Computed values

RbAg$_3$Br$_6$ (space group P1, no. 1), substitutional chlorine on the bromine site ($\mathrm{Cl_{Br}}$) (site 2 of 6), 5.56% Cl
functional: LDA
theoretical largest eigenvalue gap in the neighborhood of the Fermi level: 1.497 eV
theoretical energy of the lowest unoccupied state relative to the highest occupied state: 0.000 eV

powellite (CaMoO$_4$), substitutional erbium on the molybdenum site ($\mathrm{Er_{Mo}}$), 1 in 8
functional: GGA-PBEsol
theoretical largest eigenvalue gap in the neighborhood of the Fermi level: 2.518 eV
theoretical energy of the lowest unoccupied state relative to the highest occupied state: 0.314 eV
experimental value: undoped CaMoO4 (I41/a): band gap = 3.87 eV (powder, optical band gap)

Na$_3$TeH (space group P6$_3$/mmc, no. 194), substitutional arsenic on the tellurium site ($\mathrm{As_{Te}}$), 1 in 6
functional: HSE
theoretical largest eigenvalue gap in the neighborhood of the Fermi level: 2.165 eV
theoretical energy of the lowest unoccupied state relative to the highest occupied state: 0.451 eV
total magnetization of the cell: 1 Bohr magnetons
highest spin moment of any atom: 0.330 Bohr magnetons

GaAl$_5$P$_5$As (space group Pm, no. 6), substitutional tellurium on the phosphorus site ($\mathrm{Te_{P}}$) (site 1 of 5), 1 in 10
functional: r²SCAN+D4
theoretical largest eigenvalue gap in the neighborhood of the Fermi level: 1.410 eV
theoretical energy of the lowest unoccupied state relative to the highest occupied state: 0.000 eV

cubic CaSiO$_3$ perovskite
functional: PBEsol+U
theoretical largest eigenvalue gap in the neighborhood of the Fermi level: 3.959 eV
theoretical energy of the lowest unoccupied state relative to the highest occupied state: 3.959 eV

Cd5Se2Te3 (space group Cm), Sb substituting for Se, 1 in 6
functional: HSE
theoretical largest eigenvalue gap in the neighborhood of the Fermi level: 0.996 eV
theoretical energy of the lowest unoccupied state relative to the highest occupied state: 0.000 eV
experimental value: undoped CdSe0.4Te0.6 (alloy): band gap = 1.32 eV (minimum of gap versus composition)

orthorhombic ZnGeN$_2$, substitutional beryllium on the germanium site ($\mathrm{Be_{Ge}}$), 1 in 8
functional: HSE
remark: doubtful: the run may have ended in a false, metastable or unconverged electronic or spin state
theoretical largest eigenvalue gap in the neighborhood of the Fermi level: 3.096 eV
theoretical energy of the lowest unoccupied state relative to the highest occupied state: 0.000 eV
experimental value: undoped ZnGeN2 (Pna21): band gap = 3.3 eV (approximate value)

Rb$_2$FeI$_4$ (space group P2$_1$, no. 4), neutral iodine vacancy defect ($\mathrm{Vac_{I}}$) (site 1 of 4), 28-atom cell
functional: r²SCAN
theoretical largest eigenvalue gap in the neighborhood of the Fermi level: 0.869 eV
theoretical energy of the lowest unoccupied state relative to the highest occupied state: 0.000 eV

IrSe$_2$ (space group Pnma, no. 62), substitutional indium on the iridium site ($\mathrm{In_{Ir}}$) (site 2 of 2), 1 in 16
functional: r²SCAN
theoretical largest eigenvalue gap in the neighborhood of the Fermi level: 0.278 eV
theoretical energy of the lowest unoccupied state relative to the highest occupied state: 0.278 eV
experimental value: undoped IrSe2 (Pnma): optical gap = 1.0 eV (298 K, approximate)

HgZn$_2$Se$_3$ (space group P3m1, no. 156), substitutional iron on the zinc site ($\mathrm{Fe_{Zn}}$) (site 4 of 4), 1 in 12
functional: HSE
remark: doubtful
theoretical largest eigenvalue gap in the neighborhood of the Fermi level: 0.602 eV

PbS (space group P2$_1$/m, no. 11), substitutional gold on the lead site ($\mathrm{Au_{Pb}}$) (6-fold site), 1 in 16
functional: r²SCAN+rVV10
theoretical largest eigenvalue gap in the neighborhood of the Fermi level: 0.901 eV
theoretical energy of the lowest unoccupied state relative to the highest occupied state: 0.000 eV
experimental value: undoped PbS (NaCl type, Fm-3m): band gap = 0.42 eV (300 K, direct)

GaAl$_4$P$_4$Sb (space group Cm, no. 8)
functional: HSE
theoretical largest eigenvalue gap in the neighborhood of the Fermi level: 0.625 eV
theoretical energy of the lowest unoccupied state relative to the highest occupied state: 0.625 eV

AlAs, substitutional iron on the aluminum site ($\mathrm{Fe_{Al}}$), 1 in 27
functional: HSE
theoretical largest eigenvalue gap in the neighborhood of the Fermi level: 1.811 eV
theoretical energy of the lowest unoccupied state relative to the highest occupied state: 1.811 eV
total magnetization of the cell: 5 Bohr magnetons
highest spin moment of any atom: 3.649 Bohr magnetons
experimental value: undoped AlAs (F-43m): band gap = 2.16 eV (298 K)

MgZn7O8 (space group R3m), Cu substituting for Zn (site 1 of 7), 1 in 21
functional: HSE
theoretical largest eigenvalue gap in the neighborhood of the Fermi level: 2.303 eV
theoretical energy of the lowest unoccupied state relative to the highest occupied state: 2.303 eV
total magnetization of the cell: 1 Bohr magnetons
highest spin moment of any atom: 0.771 Bohr magnetons

ScSi$_2$TaO$_8$ (space group I$\bar{4}$, no. 82), neutral interstitial oxygen ($\mathrm{O_{i}}$), 24-atom cell
functional: GGA-PBEsol
theoretical largest eigenvalue gap in the neighborhood of the Fermi level: 3.357 eV
theoretical energy of the lowest unoccupied state relative to the highest occupied state: 3.357 eV

V2CrGaO6 (space group R3)
functional: HSE
remark: doubtful
theoretical largest eigenvalue gap in the neighborhood of the Fermi level: 2.547 eV

MnSbS2Cl (space group Pnma), P substituting for S (5-fold site), 1 in 16
functional: HSE
remark: not the ground state
theoretical largest eigenvalue gap in the neighborhood of the Fermi level: 1.584 eV
theoretical energy of the lowest unoccupied state relative to the highest occupied state: 0.245 eV
total magnetization of the cell: 39 Bohr magnetons
highest spin moment of any atom: 4.561 Bohr magnetons

NaAgO (space group Cmme), neutral Ag interstitial, 24-atom cell
functional: vdW-DF3-opt2
theoretical largest eigenvalue gap in the neighborhood of the Fermi level: 0.582 eV
theoretical energy of the lowest unoccupied state relative to the highest occupied state: 0.000 eV

BiSb$_3$Se$_4$Te$_2$, substitutional bromine on the tellurium site ($\mathrm{Br_{Te}}$) (next to 1 Bi and 5 Sb) in a sheet, 1 in 4
functional: r²SCAN
theoretical largest eigenvalue gap in the neighborhood of the Fermi level: 0.645 eV
theoretical energy of the lowest unoccupied state relative to the highest occupied state: 0.000 eV

CdZn$_3$S$_3$Se (space group Pma2, no. 28), neutral zinc vacancy defect ($\mathrm{Vac_{Zn}}$) (next to 2 S and 2 Se), 32-atom cell
functional: r²SCAN+rVV10
remark: doubtful: the moment doesn't fit the electron count, so bands are partly filled on this k-mesh
theoretical largest eigenvalue gap in the neighborhood of the Fermi level: 1.934 eV
theoretical energy of the lowest unoccupied state relative to the highest occupied state: 0.000 eV

TiS$_3$ (space group P2$_1$/m, no. 11), substitutional nickel on the sulfur site ($\mathrm{Ni_{S}}$) (site 3 of 3), 1 in 24
functional: GGA-PBEsol
theoretical largest eigenvalue gap in the neighborhood of the Fermi level: 0.440 eV
theoretical energy of the lowest unoccupied state relative to the highest occupied state: 0.440 eV
experimental value: undoped TiS3 (P21/m): band gap = 0.9 eV (77 K, photocurrent spectroscopy)

Cu$_3$Nb$_2$O$_8$ (space group P$\bar{1}$, no. 2), substitutional fluorine on the oxygen site ($\mathrm{F_{O}}$) (site 4 of 4), 1 in 16
functional: TM
remark: not the ground state; doubtful: the moment doesn't fit the electron count, so bands are partly filled on this k-mesh
theoretical largest eigenvalue gap in the neighborhood of the Fermi level: 1.237 eV
theoretical energy of the lowest unoccupied state relative to the highest occupied state: 0.000 eV
experimental value: Cu3Nb2O8 (P-1): band gap = 2.5 eV (film, 145 nm, 295 K, UV-vis absorption edge)

chalcopyrite ZnSnAs$_2$, substitutional germanium on the arsenic site ($\mathrm{Ge_{As}}$), 1 in 16
functional: HSE
theoretical largest eigenvalue gap in the neighborhood of the Fermi level: 0.453 eV
theoretical energy of the lowest unoccupied state relative to the highest occupied state: 0.000 eV
experimental value: undoped ZnSnAs2 (I-42d): band gap = 0.7 eV (polycrystal, thermal gap from Arrhenius slope of high-temperature conductivity)

Pb$_3$Hf$_2$TiO$_9$ (space group P3m1, no. 156), substitutional antimony on the hafnium site ($\mathrm{Sb_{Hf}}$) (site 1 of 2), 1 in 4
functional: TM
theoretical largest eigenvalue gap in the neighborhood of the Fermi level: 2.091 eV
theoretical energy of the lowest unoccupied state relative to the highest occupied state: 0.240 eV